Computed values

r2SCAN gives Cd₂SnPbP₃Sb [P1] a ρ of 5.590 g cm⁻³, a mean distance to the closest neighbouring atom of 2.591 Å, an a-axis lattice constant of 6.098 Å, a b-axis length of 6.159 Å, a c lattice constant of 7.418 Å and an average distance from Sn to its 4 nearest neighbors of 2.604 Å.

r2SCAN gives Pd₂PtB₂ [C2] a ρ of 11.74 g cm⁻³, a mean distance to the closest neighbouring atom of 2.142 Å, an a-axis lattice constant of 9.081 Å, a b-axis length of 5.744 Å, a c lattice constant of 5.402 Å and a conventional unit cell angle β of 120.4 deg.

r2SCAN predicts that SbAs₃N₄O₄ [P1] has a ρ of 4.009 g cm⁻³, a mean distance to the closest neighbouring atom of 1.760 Å, an a-axis lattice constant of 5.081 Å, a b-axis length of 5.091 Å, a c lattice constant of 7.488 Å and an average distance from Sb to its 4 nearest neighbors of 1.934 Å.

r2SCAN predicts that Ta₂V₄FeIr [Pm] has a ρ of 11.90 g cm⁻³, a mean distance to the closest neighbouring atom of 2.461 Å, an a-axis lattice constant of 4.846 Å, a b-axis length of 4.809 Å, a c lattice constant of 4.871 Å and a conventional unit cell angle β of 90.13 deg.

r2SCAN predicts that Ti₄Ru₃ [R3̄] has a ρ of 7.994 g cm⁻³, a mean distance to the closest neighbouring atom of 2.641 Å, an a-axis lattice constant of 11.57 Å, a c lattice constant of 5.317 Å and an average distance from Ru to its 8 nearest neighbors of 2.667 Å.

r2SCAN predicts that WNi₆Cu₅ [Cmmm] has a ρ of 10.48 g cm⁻³, a mean distance to the closest neighbouring atom of 2.473 Å, an a-axis lattice constant of 3.643 Å, a b-axis length of 10.89 Å, a c lattice constant of 6.818 Å and an average distance from Ni to its 12 nearest neighbors of 2.519 Å.

PBEsol predicts that Li₄BaBiSb [P2/m] has a ρ of 4.785 g cm⁻³, a mean distance to the closest neighbouring atom of 2.903 Å, an a-axis lattice constant of 8.270 Å, a b-axis length of 4.775 Å, a c lattice constant of 9.142 Å and a conventional unit cell angle β of 107.6 deg.

HSE06 gives cubic BaSnO₃ a ρ of 7.211 g cm⁻³, a mean distance to the closest neighbouring atom of 2.231 Å and an average distance from Sn to its 6 nearest neighbors of 2.061 Å. Experiment gives it a density of 7.24 g/cm³ (cubic, 298 K).

PBEsol predicts that ZnCd₅Se₃S₃ [Pm] has a ρ of 5.222 g cm⁻³, a mean distance to the closest neighbouring atom of 2.488 Å, an a-axis lattice constant of 7.213 Å, a b-axis length of 4.156 Å, a c lattice constant of 10.19 Å and a conventional unit cell angle β of 90.05 deg.

r2SCAN gives Nb₆AsPS₁₂ [Pm] a ρ of 4.672 g cm⁻³, a mean distance to the closest neighbouring atom of 2.403 Å, an a-axis lattice constant of 10.32 Å, a b-axis length of 3.456 Å, a c lattice constant of 11.05 Å and a conventional unit cell angle β of 109.1 deg.

r2SCAN gives W₃FeS₄ [P1̄] a ρ of 8.955 g cm⁻³, a mean distance to the closest neighbouring atom of 2.411 Å, an a-axis lattice constant of 6.496 Å, a b-axis length of 6.523 Å, a c lattice constant of 6.531 Å and an average distance from W to its 9 nearest neighbors of 2.575 Å.

r2SCAN gives Sc₈AgAu₃Hg₂Al₂ [Cm] a ρ of 7.831 g cm⁻³, a mean distance to the closest neighbouring atom of 2.863 Å, an a-axis lattice constant of 16.26 Å, a b-axis length of 4.817 Å, a c lattice constant of 8.322 Å and a conventional unit cell angle β of 99.92 deg.

HSE06 predicts that Pb₁₀TeSSe₈ [P1̄] has a ρ of 8.037 g cm⁻³, a mean distance to the closest neighbouring atom of 3.049 Å, an a-axis lattice constant of 7.576 Å, a b-axis length of 8.747 Å, a c lattice constant of 9.781 Å and an average distance from S to its 6 nearest neighbors of 3.034 Å.

r2SCAN predicts that TiO₂-II [Pbcn] has a ρ of 4.307 g cm⁻³, a mean distance to the closest neighbouring atom of 1.881 Å, an a-axis lattice constant of 4.550 Å, a b-axis length of 5.515 Å, a c lattice constant of 4.909 Å and an average distance from Ti to its 6 nearest neighbors of 1.973 Å. In experiments on it, the density is 4350 kg/m³ (α-PbO2 type, theoretical density from unit cell) and a = 4.531, b = 5.501, c = 4.906 Å (powder, on the paper's own axes).

r2SCAN gives Ag₂HgGeTe₃S [P1] a ρ of 6.320 g cm⁻³, a mean distance to the closest neighbouring atom of 2.522 Å, an a-axis lattice constant of 6.218 Å, a b-axis length of 6.324 Å, a c lattice constant of 7.428 Å and an average distance from Te to its 4 nearest neighbors of 2.769 Å.

PBEsol predicts that CoIr3In8 [P422] has a ρ of 11.14 g cm⁻³, a mean distance to the closest neighbouring atom of 2.726 Å, an a-axis lattice constant of 6.388 Å, a c lattice constant of 5.674 Å, an average distance from Ir to its 10 nearest neighbors of 2.776 Å and an average distance from Co to its 10 nearest neighbors of 2.739 Å.

r2SCAN+D3(BJ) predicts that NbV₃S₈ [Imm2] has a ρ of 3.890 g cm⁻³, a mean distance to the closest neighbouring atom of 2.376 Å, an a-axis lattice constant of 3.223 Å, a b-axis length of 23.86 Å, a c lattice constant of 5.574 Å and an average distance from Nb to its 6 nearest neighbors of 2.440 Å.

r2SCAN predicts that BaY₂SeS₂ [C2/m] has a ρ of 5.040 g cm⁻³, a mean distance to the closest neighbouring atom of 2.866 Å, an a-axis lattice constant of 22.05 Å, a b-axis length of 4.080 Å, a c lattice constant of 7.088 Å and a conventional unit cell angle β of 108.7 deg.

PBEsol gives SnGeSi₄N₈ [Pm] a ρ of 4.217 g cm⁻³, a mean distance to the closest neighbouring atom of 1.761 Å, an a-axis lattice constant of 7.827 Å, a b-axis length of 3.014 Å, a c lattice constant of 7.960 Å and a conventional unit cell angle β of 119.3 deg.

r2SCAN predicts that Mn2Ni12AlCd [I4/mmm] has a ρ of 8.611 g cm⁻³, a mean distance to the closest neighbouring atom of 2.484 Å, an a-axis lattice constant of 7.160 Å, a c lattice constant of 7.175 Å, an average distance from Cd to its 12 nearest neighbors of 2.585 Å and an average distance from Al to its 12 nearest neighbors of 2.510 Å.

PBEsol predicts that TiNb₈ [C2/m] has a ρ of 8.420 g cm⁻³, a mean distance to the closest neighbouring atom of 2.811 Å and an average distance from Ti to its 8 nearest neighbors of 2.833 Å.

HSE06 predicts that Hf₂Pt₂GaBi [I4̄2d] has a ρ of 13.53 g cm⁻³, a mean distance to the closest neighbouring atom of 2.674 Å, an a-axis lattice constant of 6.323 Å, a c lattice constant of 12.59 Å and an average distance from Hf to its 10 nearest neighbors of 2.989 Å.

PBEsol predicts that Ta₄Co₃Ir₃Al₆ [Fmm2] has a ρ of 11.97 g cm⁻³, a mean distance to the closest neighbouring atom of 2.658 Å, an a-axis lattice constant of 7.604 Å, a b-axis length of 7.674 Å, a c lattice constant of 15.59 Å and an average distance from Co to its 12 nearest neighbors of 2.703 Å.

r2SCAN gives RaIrPtSe4O2 [C2] a ρ of 7.724 g cm⁻³, a mean distance to the closest neighbouring atom of 2.266 Å, an a-axis lattice constant of 5.700 Å, a b-axis length of 10.81 Å, a c lattice constant of 6.815 Å and a conventional unit cell angle β of 100.3 deg.